How well do first-principles methods describe Ba3Al3As5 (R-3c)?

Volume
- calculated, r²SCAN+rVV10: 29.12 Å³/atom
- lab: 29.11 Å³/atom (200 K, diffraction)

Density
- calculated, r²SCAN+rVV10: 4.5 g/cm³
- lab: 4.499 g/cm³ (rhombohedral, 200 K, from X-ray cell)